- InS in Pnnm, no. 58, +1% (001) biaxial strain, out-of-plane dimension fixed: r²SCAN (remark: without LO-TO splitting) top zone-centre optical mode 333 cm-1 [measured: unstrained InS (Pnnm): highest zone-centre phonon 317.6 cm⁻¹ (single crystal, 300 K, Raman scattering)]
- TaAu3 in I4/mmm, no. 139: PBEsol cell volume per atom 17 Å³/atom
- Rh2AuGe in P4/mmm, no. 123, in the unit cell of Rh2CuGe: HSE06 calculated band gap 0.0 eV
- SrAsH in P21/m, no. 11: r²SCAN minimum optical phonon frequency ω_min at the Γ point (imaginary modes negative) 63.80 cm-1